Calculated properties

r2SCAN+U gives tetragonal Gd2CuO4 in #139 a computed band gap of 0.95 eV. Experimentally, it has a band gap of 1.41 eV (powder, diffuse reflectance). DD-RSH-CAM with spin-orbit coupling gives tetragonal CuN3 in #88 (on the r2SCAN structure) a computed band gap of 3.54 eV. Measurements on CuN3 (I41/a) find a band gap of 4.17 eV. r2SCANh gives marcasite-type CrSb2 a computed band gap of 0.00 eV. Experiment gives it a band gap of 0.16 eV (marcasite/loellingite type, 300 to 550 K, thermal gap, from slope Eg/2kT, resistivity vs temperature). BLYP predicts that rock-salt CaSe in #225 has a computed band gap of 2.27 eV. In the lab, it shows a band gap of 3.85 eV (NaCl type, single crystal, 2 K, indirect, X conduction band to Gamma valence band). PBEsol gives orthorhombic Cs2Hg3S4 in #72 a computed band gap of 1.72 eV. Experimentally, it has a band gap of 2.8 eV. HSE06 predicts that triclinic La4Cu6MnS10 in #2 (on the r2SCAN structure) has a computed band gap of 2.50 eV. HSE06, corrected for spin-orbit coupling predicts that orthorhombic SrHfO3 in #62 has a computed band gap of 5.76 eV. When SrHfO3 (Pnma) is measured, the band gap is 6.1 eV (film, spectroscopic ellipsometry). HSE06, corrected for spin-orbit coupling gives tetragonal K2ZnSn2Se6 in #130 a computed band gap of 2.53 eV. When K2ZnSn2Se6 (tetragonal) is measured, the band gap is 1.71 eV. HSE06, corrected for spin-orbit coupling gives Sb5O7I in P21/c a computed band gap of 3.45 eV. In experiments on it, the optical gap is 3.3 eV (2MC, single crystal, 298 K, optical absorption edge). r2SCANh gives cubic perovskite BaSnO3 a computed band gap of 2.54 eV. Experimentally, BaSnO3 (Pm-3m) has a band gap of 3.1 eV (perovskite). AM05 predicts that orthorhombic BaLa2In2S7 in #55 has a computed band gap of 1.25 eV. HSE06 predicts that avicennite (Tl2O3) has a computed band gap of 0.28 eV. Measurements on Tl2O3 (Ia-3) find a band gap of 1.6 eV (avicennite). G0W0@r2SCAN gives orthorhombic Ba2InSbSe5 in #36 (on the r2SCAN+rVV10 structure) a computed band gap of 1.76 eV. In experiments on it, the optical gap is 1.92 eV (at an unstated temperature). HSE06 gives monoclinic KPb2Cl5 in #14 (on the r2SCAN+rVV10 structure) (remark: it relaxed far from the starting structure) a computed band gap of 4.62 eV. Measurements on it find a band gap of 4.79 eV (monoclinic). vdW-DF3-opt2 gives spinel CoCr2O4 a computed band gap of 0.34 eV. Measurements on CoCr2O4 (Fd-3m) find a band gap of 2.5 eV (single crystal, 10 K, optical conductivity onset from reflectivity). B3LYP predicts that perovskite BaZrS3 in Pnma has a computed band gap of 2.28 eV. Experimentally, it has a band gap of 1.73 eV (perovskite, direct, UV-Vis and photoluminescence). G0W0@r2SCAN, plus r2SCAN's shift by spin-orbit coupling predicts that tetragonal Bi2O2Se in #139 (on the r2SCAN structure) has a computed band gap of 0.93 eV. B3LYP predicts that PbFe12O19 in P63/mmc has a computed band gap of 2.82 eV. Experiment gives PbFe12O19 (P63/mmc) a band gap of 2.3 eV (n-type electrode). PBE+D3 gives Na3MoO4Cl in P4/nmm a computed band gap of 4.31 eV. r2SCAN0 predicts that monoclinic Rb3Ta2AsS11 in #9 (on the r2SCAN+rVV10 structure) has a computed band gap of 3.65 eV. When it is measured, the optical gap is 2.21 eV (powder, electronic absorption spectroscopy). HSE06 predicts that åkermanite (Ca2MgSi2O7) has a computed band gap of 6.26 eV. In experiments on it, the optical gap is 7.0 eV (roughly, between 10 K and room temperature, from the excitation spectra of Eu²⁺). PBE0 gives orthorhombic Ba3GeS5 in #62 (on the r2SCAN+rVV10 structure) a computed band gap of 3.89 eV. Measurements on Ba3GeS5 (Pnma) find a band gap of 3.0 eV (orthorhombic, single crystal). HSE06 predicts that rhombohedral GaF3 (on the r2SCAN structure) has a computed band gap of 7.73 eV. In the lab, GaF3 (R-3c) shows a band gap of 9.6 eV (rhombohedral). QSGW gives α-CsCl in #221 (on the r2SCAN+rVV10 structure) a computed band gap of 9.45 eV. In experiments on it, the band gap is 8.3 eV.